C40 niobium disilicide
functional: GGA-PBEsol
electronic DOS in a window of about ±0.2 eV centered on the Fermi energy: 0.388 states/eV per atom

fluorite-type lutetium dihydride
functional: GGA-PBEsol
mean atomic volume: 10.2 Å3/atom
measured: volume 10.62 Å³/atom (diffraction)

Rb2CdGeSe4 (I-42m), on the lattice of K2CdGeSe4
functional: GGA-PBEsol
ε_s: 8.8

SrNb2Cu2 (No. 139), using the SrNb2Ir2 cell parameters
functional: r2SCAN+SOC
electronic DOS in a window of about ±0.2 eV centered on the Fermi energy: 1.500 states/eV per atom